Benchmark for C4H9Br2NO2 (P212121)

### Volume
| source | value | notes |
|---|---|---|
| r2SCAN+rVV10 | 11.58 Å³/atom | calculated |
| experiment | 11.99 Å³/atom | 153 K, diffraction |